{"formula": "hexagonal Ce2 Ni1 Si3", "sg": "P-6m2", "xc": "DFT-PBEsol", "computed band-gap energy [eV]": 0.00}
{"formula": "tetragonal Ag1 Cu1", "sg": "P4/mmm", "case": "uniaxial [001] strain of +3%, laterally clamped", "xc": "DFT-r2SCAN", "DOS within ~0.2 eV of E_F [states/eV per atom]": 0.276, "average electron speed at the Fermi level [10⁵ m/s]": 10.44}
{"formula": "rhombohedral BiAlO3", "sg": "R3c", "case": "-3% biaxial strain in the (0001) plane", "xc": "HSE06@PBE", "computed direct band gap [eV]": 3.982}
{"formula": "tetragonal Ca3 Cd1 O4", "sg": "P4/mmm", "xc": "HSE06@PBE", "computed direct band gap [eV]": 3.722}
{"formula": "hexagonal Ga1 N1", "sg": "P63/mmc", "case": "at p = 1.5 GPa", "xc": "DFT (LDA)", "computed direct band gap [eV]": 1.816, "observed": "Ga1 N1 (P63mc) at ambient pressure: band gap 3.34 eV"}
{"formula": "orthorhombic Al3 Mo1 Ni1 Pt1", "sg": "Amm2", "case": "ε_[100] = +2.4%, uniaxial", "xc": "DFT-PBEsol", "computed band-gap energy [eV]": 0.00}
{"formula": "trigonal Ga1 Ge2 S5 Sc1", "sg": "P3m1", "xc": "DFT-HSE06", "computed direct band gap [eV]": 1.275}
{"formula": "Cd2ZnSe3", "sg": "P3m1", "xc": "HSE06@PBE", "computed direct band gap [eV]": 1.488, "observed": "Cd2ZnSe3 (alloy, P63mc): band gap 1.99 eV (295 K, photoluminescence)"}
{"formula": "tetragonal SiS2", "sg": "I-42d", "case": "+1.5% biaxial strain in the (001) plane, other dimensions held", "xc": "PBE+D3(BJ)", "computed direct band gap [eV]": 3.098}
{"formula": "cubic Mg2 Pb1", "sg": "Fm-3m", "case": "+0.75% (001) biaxial strain", "xc": "PET-OMat-S (machine-learned potential)", "lowest q = 0 optical phonon frequency ν_opt (minus sign if imaginary) [cm-1]": 158.4}
{"formula": "monoclinic Nb1 O8 Ti3", "sg": "P2/m", "xc": "DFT-r2SCAN", "average volume per atom [Å³ per atom]": 10.8}
{"formula": "WC-type NbN", "xc": "rev-vdW-DF2", "average volume per atom [Å³ per atom]": 10.9, "observed": "volume 10.44 Å³/atom (diffraction)"}
{"formula": "wurtzite AlN", "sg": "P63mc", "xc": "HSEsol", "computed direct band gap [eV]": 5.316, "observed": "band gap 6.3 eV (wurtzite, 298 K)"}
{"formula": "In6AlP3Sb4", "sg": "R3m", "xc": "DFT-PBE", "formation energy per atom [eV atom⁻¹]": -0.13}
{"formula": "orthorhombic Hf1 O8 Sn3", "sg": "Pmmm", "case": "+1.5% (010) biaxial strain", "xc": "HSE06@PBE", "computed band-gap energy [eV]": 3.12}
{"formula": "bcc Fe", "xc": "DFT-PBEsol", "DOS within ~0.2 eV of E_F [states/eV per atom]": 0.940, "average electron speed at the Fermi level [10⁵ m/s]": 4.128, "spin polarization around the Fermi energy [%]": 46.28, "modulus of rigidity (Hill average) [GPa]": 104.2, "VRH Young's modulus [GPa]": 270.8, "elastic modulus C11 [GPa]": 321.2, "observed": "shear modulus 81.6 GPa (293 K), Young's modulus 211 GPa (bcc), C11 237 GPa (bcc, 250 K)"}